PBE+D3(BJ) predicts that a tellurium substitutional on bromine in Au$_2$BrI (#38) (1 in 8) has a mean density of states in a window of roughly ±0.4 eV centred on E$_F$ of 0.256 states/eV per atom. AM05 gives a neutral nitrogen interstitial in GeSi$_5$N$_8$ (#6) (28-atom cell) a calculated maximum gap around the Fermi energy of 2.311 eV and a calculated HOMO-LUMO gap of 0.704 eV. PET-OMAD-S (machine-learned potential) gives the (100) facet of In$_5$N$_2$P$_3$ (#44) (5.8 Å film) a γ$_{surf}$ of 0.8 J/m2. DFT (PBEsol) gives a neutral phosphorus interstitial in K$_4$Na$_4$AsPCl$_2$ (#6) (24-atom cell) a maximum displacement of a host atom from its unrelaxed position of 0.946 angstrom. DFT-LDA predicts that a neutral arsenic vacancy in Ga$_2$NAs (#156) (36-atom cell) has a mean density of states in a window of roughly ±0.4 eV centred on E$_F$ of 0.149 states/eV per atom. DFT-LDA gives the (11$\bar{2}$0) facet of CaGa$_2$Sb$_2$ (#166) (8.7 Å film) an electron affinity χ of 4.0 eV. Experimentally, undoped ZnSe (wurtzite, P63mc) has a band gap of 2.8 eV. revPBE gives a neutral copper interstitial defect in wurtzite zinc selenide (36-atom cell) a calculated maximum gap around the Fermi energy of 1.073 eV and a calculated HOMO-LUMO gap of 0.000 eV. HSE06@PBE predicts that the (010) facet of NaLiSb$_2$Se$_4$ (#8) (14.3 Å film) has a calculated minimum direct energy gap of 0.587 eV. PBE0@PBE predicts that a nanosheet of In$_8$Te$_2$Se$_5$S (#6) (1 layer) has a calculated minimum direct energy gap of 2.929 eV. DFT-LDA gives the (11$\bar{2}$0) facet of GaAl$_2$Sb$_3$ (#156) (8.7 Å film) (remark: doubtful: it includes the strain energy of another functional's geometry) a γ$_{surf}$ of 0.7 J/m2. MACE-MPA-0 (machine-learned potential) predicts that the (001) facet of clinocervantite (antimony tetroxide) (6.5 Å film) has a γ$_{surf}$ of 0.8 J/m2. DFT (PBE) predicts that Sc$_5$InN$_6$ (#10) has a cell length a of 5.575 angstrom, a lattice parameter b of 3.223 angstrom and a unit-cell edge length c of 7.873 angstrom. Experiment gives Y (hcp, P63/mmc) a work function of 3.1 eV (polycrystal). WC predicts that the (0001) facet of hcp yttrium (8.4 Å film) has a work function φ of 3.4 eV. rev-vdW-DF2 gives WTiSe2Te2 (P3m1) a mean density of states in a window of roughly ±0.4 eV centred on E$_F$ of 0.456 states/eV per atom. PET-MAD-S 1.6 (machine-learned potential) gives the (11$\bar{2}$0) facet of cobalt disilicide (CoSi$_2$) (#164) (5.6 Å film) a γ$_{surf}$ of 1.4 J/m2. PBE+D3(BJ) predicts that an iodine substitutional on selenium (site 3 of 3) in Ta$_2$SSe$_3$ (#156) (1 in 12) has a mean density of states in a window of roughly ±0.4 eV centred on E$_F$ of 0.544 states/eV per atom. DFT (PBEsol) predicts that the (0001) surface of Pt2Ga3 (P-3m1) (20.9 Å film) has a work function φ of 4.5 eV. DFT (PBEsol) predicts that the (010) facet of Li$_2$RuSb$_2$ (#63) (7.0 Å film) has a work function φ of 3.9 eV. r2SCAN+rVV10 gives a neutral silicon vacancy (site 3 of 5) in Sn$_3$Si$_5$ (#160) (32-atom cell) a mean density of states in a window of roughly ±0.4 eV centred on E$_F$ of 0.068 states/eV per atom. DFT (PBEsol) predicts that Ti$_2$ZrSnO$_8$ (#82) (remark: doubtful: the cell and its end members may not have kept one structure) has a TiZrO$_4$–TiSnO$_4$ mixing energy (I41/a endmembers as reference) of 1.534 meV/atom. Experiment gives bulk SiO2 (P42/mnm) an optical gap of 8.75 eV (single crystal, 290 K, optical absorption threshold). PW91 predicts that the (0001) facet of quartz (silica) (#152) (9.2 Å film) has a calculated minimum direct energy gap of 3.816 eV. PET-OMat-S (machine-learned potential) predicts that a neutral magnesium vacancy (site 2 of 2) in Mg$_2$SnGeO$_6$ (#146) (40-atom cell, from the pure elements) has a defect formation enthalpy ΔH$_f$ of 8.5 eV. rev-vdW-DF2 gives a nanosheet of GeGa$_2$Te$_4$ (#160) (1 layer) a ΔH$_f$ of -0.1 eV atom⁻¹. PET-OMat-S (machine-learned potential) gives a nanosheet of Sr$_2$PbSn$_3$O$_6$ (remark: doubtful: the cell and its end members may not have kept one structure) a ΔE$_{mix}$ vs. isostructural 2D PbSnO$_2$ and 2D SrSnO$_2$ of -18.85 meV/atom.